r²SCAN+SOC run on YCo₂P₂ (P3̄m1) finished: electronic density of states near the Fermi level (within about 0.4 eV) = 0.642 states/eV per atom
r2SCAN run on antifluorite Li2S (Fm-3m), (110) surface, 22.1 Å film finished: surface energy γ = 0.6 J/m^2
WC run on BeHg₃Te₂S₂ (Cmm2) (remark: doubtful: it includes the strain energy of another functional's geometry) finished: formation energy from the elements = -0.3 eV per atom
PBEsol run on Sr₂Ag (C2/m), Ba on the Sr site (BaSr) (3-fold site), 1 in 24 finished: ΔE_sub = 0.1 eV
HSE06 run on NaLiV₂Se₄ (C2/m) finished: average volume per atom = 18 Å^3/atom
DD-PBE0 run on chalcopyrite AgGaS2 (I-42d), B substituting for Ga, 25% B finished: calculated widest gap in the density of states around EF = 2.535 eV, calculated ε(lowest unoccupied) − ε(highest occupied) = 2.535 eV [experiment: undoped AgGaS2 (I-42d): band gap 2.64 eV (300 K, direct, absorption)]
PBEsol run on Y₄CS₃(1 0 0) surface (I4/mmm), 10.8 Å film finished: electron work function = 2.5 eV
HSE06 run on Ca₂Au₃Zn₄Sn (P4̄m2), neutral vacancy on the Ca sublattice (VCa), 30-atom cell finished: electronic density of states near the Fermi level (within about 0.4 eV) = 0.331 states/eV per atom
BEEF-vdW run on Cd₈S₃Se₅ (P3m1), neutral vacancy on the Se sublattice (VSe) (site 1 of 5), 48-atom cell, from the pure elements (remark: doubtful: it includes the strain energy of another functional's geometry) finished: E_f = 2.0 eV
r²SCAN+SOC run on Y₅S₆(0 1 0) surface (C2/m), 17.3 Å film finished: electronic density of states near the Fermi level (within about 0.2 eV) = 0.388 states/eV per atom
MACE-MPA-0 (machine-learned potential) run on CuIrGeS₄ (Imma), Al on the Ge site (AlGe), 1 in 4 finished: ΔE_sub = -1.8 eV
mBEEF run on Pt2Ag3 (I4/mmm) (remark: doubtful: it includes the strain energy of another functional's geometry) finished: formation energy from the elements = 0.1 eV per atom
HSE06+D3 run on WMoSSe3 (Pmc21), sheet, 3 layers finished: calculated smallest direct gap = 1.595 eV
SCAN run on NbMn (Pm3̄m) finished: calculated bandgap energy = 0.0 eV
HSE06 run on Ag₂SnTe₃ (Fdd2) finished: calculated widest gap in the density of states around EF = 0.534 eV, calculated ε(lowest unoccupied) − ε(highest occupied) = 0.272 eV [experiment: Ag2SnTe3 (phase not stated): band gap 0.08 eV (electrical)]
r2SCAN run on B2 ZrCo (Pm3̄m), neutral antisite Zr on the Co sublattice (ZrCo), 32-atom cell, Zr-rich (remark: not the ground state) finished: E_f = 2.0 eV
HISS run on TaPd₆Zn (P4/mmm) finished: calculated bandgap energy = 0.0 eV
r²SCAN-L run on Ca4TiN4 (P-1) finished: calculated widest gap in the density of states around EF = 1.696 eV, calculated ε(lowest unoccupied) − ε(highest occupied) = 1.696 eV
r2SCAN run on YScIn₂N₄ (P2/m), neutral vacancy on the In sublattice (VIn) (site 1 of 2), 32-atom cell finished: avg. 1NN radial relaxation around the defect (+ outward, − inward) = 0.125 Å, largest displacement magnitude among host-lattice atoms = 0.169 Å
HSE06 run on Na₅Cl₄Br (C2/m) finished: calculated smallest direct gap = 5.776 eV
PBEsol run on Zr₂TiZn₃, (101) thin film, about 12 Å thick ({310} on the underlying cubic axes) (remark: doubtful: the cells may be in different spin or electronic states, so their differences needn't come from the stated change) finished: electronic density of states near the Fermi level (within about 0.2 eV) = 0.933 states/eV per atom
r2SCAN run on Hf₂PdCu₂ (P4/mbm) finished: electronic density of states near the Fermi level (within about 0.4 eV) = 0.707 states/eV per atom
PBEsol run on Zr6MnSn2 (P-62m) finished: formation energy from the elements = -0.4 eV per atom
HSE06 run on Co₂AgAl(112̄0) surface (P6̄m2), 4.0 Å film (remark: doubtful: the run may have ended in a false, metastable or unconverged electronic or spin state) finished: electron work function = 4.2 eV
HISS run on UAsS(1 0 0) surface (P4/nmm), 9.5 Å film finished: calculated bandgap energy = 0.0 eV [experiment: bulk UAsS (P4/nmm): band gap 0 eV (a metal, no gap)]
PBEsol run on MoCuAl₂ (P4/mmm) finished: electronic density of states near the Fermi level (within about 0.4 eV) = 0.580 states/eV per atom, maximum atom-resolved spin moment = 0.000 μ_B
PBEsol run on YScAu2Ga2 (P-3m1), (11-20) surface, 6.6 Å film finished: electron work function = 4.3 eV
mBEEF run on Sc₆Ga₂O (Fm3̄m) finished: electronic density of states near the Fermi level (within about 0.4 eV) = 0.983 states/eV per atom
r2SCAN run on VSiO3, (001) film, about 10 Å thick (on the ordered crystal's own axes) (remark: not the ground state) finished: net spin moment = 0.5 Bohr magnetons per atom
TM run on NbPdGa(1 1 0) surface (I4mm), 6.1 Å film finished: electronic density of states near the Fermi level (within about 0.2 eV) = 0.581 states/eV per atom
PBEsol run on HfGeO₄ (I4₁/amd) finished: formation energy from the elements = -2.7 eV per atom
Stillinger-Weber (force field) run on Hg₈S₆TeSe (Pm) finished: bulk modulus = 62 GPa